We ran G0W0 from PBE on Cs3Nb2AsSe11 (Cc) (on the r2SCAN+rVV10 structure) and found that its calculated E_g^dir is 2.34 eV.
When C15 LuFe2 (Fd-3m) is calculated with optB88-vdW, the a is 7.092 angstrom. As measured, LuFe2 (Fd-3m) has a = 7.215 Å (MgCu2 type).
We ran r2SCAN+U, Reuss's bound, as under hydrostatic pressure on tistarite (titanium(III) oxide) and found that its incompressibility is 174 GPa. When it is measured, the bulk modulus is 206.1 GPa (α-Al2O3 type, 300 K, isothermal, Hill average of single-crystal constants, ultrasonic pulse).
When AgAuTe4 (P2/c) is calculated with r2SCAN+rVV10 (remark: without LO-TO splitting), the ω_max(Γ) is 172 cm⁻¹. When AgAuTe4 (P2/c) is measured, the highest zone-centre phonon is 158 cm⁻¹ (300 K, polarized Raman).